| Crystal | Space group | Functional | Result | observed |
|---|---|---|---|---|
| Ga3YS6 | R-3, no. 148 | r2SCAN meta-GGA | calculated density 3.90 g cm⁻³; formation energy with respect to competing phases 141 meV per atom; cohesive energy 4.11 eV/atom | - |
| hexagonal cadmium(II) telluride | - | G0W0@r2SCAN | smallest direct quasiparticle gap from G0W0 on top of r2SCAN 1.86 eV; energy difference between the lowest direct and fundamental quasiparticle gaps (G₀W₀, r²SCAN starting point) 0.00 eV | CdTe (P63mc): band gap 1.47 eV (film, UV-Vis absorption) |